Computed values

Compound; Symmetry; Theory; Volume [Å³ per atom]; measured
tetragonal GeS2; I-42d; r2SCAN+rVV10; 23.3; volume 22.88 Å³/atom (diffraction)
cubic CdHg6As4Br6; Pa-3; r2SCAN+rVV10; 28.1; -
trigonal Sc4TiGe2Nb2N10; P-3m1; r2SCAN meta-GGA; 11.2; -
monoclinic Ta4AlGd3O12; Pm; HSE06 hybrid DFT; 12.3; -
tetragonal Cu4SrAs3; P4/mmm; r2SCAN meta-GGA; 17.3; -
Ir2TiAl; I4/mmm; r2SCAN meta-GGA; 14.2; -
tetragonal AlZn5Cu4; P4/m; r2SCAN meta-GGA; 12.8; -
trigonal Be2ZnTe3; P3m1; r2SCAN+rVV10; 24.3; -
orthorhombic Sn2PbS5; Cmcm; r2SCAN+rVV10; 23.0; -
rhombohedral Sc3NaS4; R-3m; r2SCAN+rVV10; 18.6; -
tetragonal Mn2LuPbTe8; P4mm; DFT (PBEsol); 29.9; -
hexagonal SrC6H; P-6m2; r2SCAN meta-GGA; 10.7; -
YTa3O6; P63/mcm; r2SCAN meta-GGA; 12.7; -
CaB2O4(I); -; r2SCAN meta-GGA; 11.0; volume 10.98 Å³/atom (diffraction)
cubic ordered Pt3Ga0.5Al0.5; Fm-3m; r2SCAN meta-GGA; 14.8; -
monoclinic W18TiO38; C2/m; r2SCAN+U; 11.6; -
monoclinic Ti2Cu2O5; C2/m; r2SCAN+U; 11.8; -
trigonal Sc2Ca10N7; P-3m1; r2SCAN meta-GGA; 20.6; -
PbCu6O8; Fm-3m; r2SCAN+U; 13.2; -
monoclinic Sn2CdI6; C2/m; r2SCAN+rVV10; 39.1; -
triclinic Ti2Ni2YLa3O12; P-1; r2SCAN meta-GGA; 11.9; -
cubic HgBaKAs; F-43m; r2SCAN+rVV10; 31.4; -
Ag2SiTe2Se; Cmc21; HSEsol; 27.4; -
orthorhombic ReWB4; Pmmn; r2SCAN meta-GGA; 9.3; -
chalcopyrite BeSiAs2; I-42d; r2SCAN meta-GGA; 18.9; -
tetragonal Be5CdSe6; P-4m2; HSE06 hybrid DFT; 18.7; -
TlLa2I2; R-3m; r2SCAN meta-GGA; 40.7; -
cubic AlZrMn2; Fm-3m; r2SCAN meta-GGA; 16.1; -
monoclinic AlGaMg2O5; Cc; r2SCAN meta-GGA; 10.1; -
CaH2; Fm-3m; HSE06+D3; 12.7; CaH2 (Pnma): volume 11.98 Å³/atom (diffraction)
Th2SnGeTe2; Pmm2; r2SCAN meta-GGA; 28.7; -
SiTeS; I212121; r2SCAN+rVV10; 27.8; -